Computed values

With r²SCAN, we obtain for ordered Ba0.25Sr0.75O [No. 221] a volume of 18.3 A^3/atom.
With HISS, we obtain for magnesium telluride (MgTe) [No. 216] a volume of 33.6 A^3/atom. Experiment gives MgTe (P63mc) a volume of 32.42 Å³/atom (diffraction).
With PET-OMat-S (machine-learned potential), we obtain for ordered InP0.5Sb0.5 [No. 26] a volume of 31.2 A^3/atom.
With SevenNet-0+D3(BJ) (machine-learned potential), we obtain for Th3Te3H3IBr2 [Cm] a volume of 26.3 A^3/atom.
Calculations on Si3As4 [No. 227] with r²SCAN yield a volume of 19.8 A^3/atom.
Calculations on NbTaSrCa3O9 [No. 156] with GGA-PBEsol yield a volume of 14.9 A^3/atom.
Calculations on orthorhombic lanthanum orthotantalate with r²SCAN yield a volume of 13.7 A^3/atom. In experiments on it, the volume is 13.70 Å³/atom (diffraction).
With PET-MAD-S 1.6 (machine-learned potential), we obtain for YGaAlN3 [P63mc] a volume of 13.2 A^3/atom.
Calculations on LaSc3S4 [Pm-3m] (-0.75% biaxial strain in the (001) plane) with WC yield a volume of 19.2 A^3/atom.
Calculations on WTi2C2Si [No. 186] with GGA-PBEsol yield a volume of 11.6 A^3/atom.
Calculations on Mo2TaN3 [No. 155] with r²SCAN yield a volume of 10.3 A^3/atom.
Calculations on AuCu5 [No. 10] with r2SCAN+SOC yield a volume of 12.5 A^3/atom.
With PET-OMat-S (machine-learned potential), we obtain for mercury(II) telluride (HgTe) [No. 59] a volume of 40.2 A^3/atom. Experiment gives HgTe (F-43m) a volume of 33.70 Å³/atom (diffraction).
Calculations on boron monosulfide (BS) [No. 42] with SevenNet-l3i5+D3(BJ) (machine-learned potential) yield a volume of 13.6 A^3/atom.
Calculations on Mg7S2Se3Te2 [R3m] with r2SCAN+rVV10 yield a volume of 26.9 A^3/atom.
Calculations on GaMgLiO3 [No. 44] with DFT-LDA yield a volume of 8.7 A^3/atom.